Q: What does LAK give for a tetragonal ordered PbS₀.₅Se₀.₅(110) slab in P4mm (18.4 Å thick layer)?
A: The ionization potential is 4.49 eV.

Task: estimate the DFT (PBEsol) result for trigonal Ta₄NbVC₂N₄ in P3m1.
Answer: density of states within about 0.4 eV of the Fermi level 0.421 states/eV per atom

Q: What does PBEsol+D3(BJ) give for Al2GaB3N3As3 in P-62m?
A: The hole mass (harmonic mean over directions) is 0.198 m_e.

Q: What does HSE06@PBE give for a (001) film of Ba2SnO4 (about 13 Å thick, with Sr for the outermost Ba)?
A: The electron affinity is 1.66 eV.

Experimentally, bulk NiB (Cmcm) has a band gap of 0 eV (metallic, no gap).
Task: estimate the BLYP result for an orthorhombic NiB(100) slab in Cmcm (5.8 Å thick layer).
Answer: calculated band gap 0.00 eV

Q: What does PBE+D3(BJ) give for trigonal Ga₁₂TeS₅Se₆ in P31m?
A: The volume is 23.8 Å³ per atom.

Task: estimate the optB88-vdW result for the neutral tantalum self-interstitial (Taᵢ) in monoclinic TaNbO₅ in Pm (supercell of 28 atoms) (remark: doubtful: the moment doesn't fit the electron count, so bands are partly filled on this k-mesh).
Answer: net spin moment of the cell 0.852 μB and largest spin moment on one atom 0.245 μB

Experimentally, V2O5 (Pmmn) has an electron affinity of 6.46 eV.
Q: What does DFT (r2SCAN) give for an orthorhombic V₂O₅(010) slab in Pmmn (11.6 Å thick layer)?
A: The electron affinity is 5.53 eV.

Q: What does EAM (force field) give for monoclinic W₆Mo in C2/m (remark: without LO-TO splitting)?
A: The top optical phonon is 255 cm⁻¹.

Task: estimate the DFT (PBEsol) result for an orthorhombic MoCo₂B₄(001) slab in Immm (6.2 Å thick layer).
Answer: work function 5.17 eV

Q: What does DFT (LDA) give for 9R Li in R3̄m?
A: The density of states within about 0.4 eV of the Fermi level is 0.460 states/eV per atom.

Task: estimate the revPBE result for a zinc-blende BP(110) slab (4.8 Å thick layer).
Answer: work function 5.86 eV

Task: estimate the DFT (PBEsol) result for indium replacing platinum (In_Pt) in a sheet of PtTe₂ (25% In doping).
Answer: calculated widest gap near the Fermi level 0.500 eV and calculated gap between filled and empty levels 0.000 eV

Q: What does AM05 give for the (11-20) surface of NiPt in P-6m2 (8.0 Å film)?
A: The net moment is 0.57 μB per atom.

Task: estimate the DFT (PBE) result for monoclinic ordered In₀.₅Ga₀.₅N in Cm.
Answer: volume 13.8 Å³ per atom

In experiments on Mo2CoS4 (C2/m), the volume is 15.82 Å³/atom (diffraction).
Q: What does DFT (PBE) give for monoclinic Mo₂CoS₄ in C2/m?
A: The volume is 15.2 Å³ per atom.

Q: What does DFT (PBE) give for B2 PdMn in Pm3̄m?
A: The net moment is 2.20 μB per atom.

Q: What does DFT (PBEsol) give for tetragonal ordered PbSe₀.₂₅Te₀.₇₅ in P4/mmm?
A: The calculated gap between filled and empty levels is 0.181 eV and the calculated widest gap near the Fermi level is 0.237 eV.

Q: What does PET-OMAD-S (machine-learned potential) give for orthorhombic ScVSi₂ in Pmn2₁?
A: The lowest optical phonon at the zone centre (negative if imaginary) is 163.8 cm⁻¹.

Task: estimate the DFT (PBEsol) result for Ag substituting for Ru in HfRu in Cmmm (under -2% of biaxial strain in the (110) plane, 1 in 16).
Answer: lattice constant a 4.448 Å, lattice constant b 4.644 Å, lattice constant c 3.145 Å, mean distance from the doped site to its 14 nearest neighbours 2.969 Å and change in volume per atom 0.611 %

Q: What does DFT (PBE) give for orthorhombic VTaNbC₃ in Imm2?
A: The density of states within about 0.2 eV of the Fermi level is 0.455 states/eV per atom.

Task: estimate the r²SCAN+D3(BJ)-ATM result for triclinic ordered YGaAl₀.₅In₀.₅N₃ in P1.
Answer: volume 13.6 Å³ per atom

Task: estimate the DFT (r2SCAN) result for In substituting for Ga (site 1 of 3) in Ga5Al2Sb7 in Imm2 (1 in 10).
Answer: lattice constant a 4.372 Å, lattice constant b 30.57 Å, lattice constant c 6.164 Å, mean distance from the doped site to its 4 nearest neighbours 2.802 Å and change in volume per atom 1.418 %

Q: What does DFT (r2SCAN) give for a thin (100)-oriented layer of Ni₂MnGa (~8 Å slab cut parallel to {110} of the tetragonal parent structure, with Sc occupying the outermost Mn sites)?
A: The work function is 3.89 eV.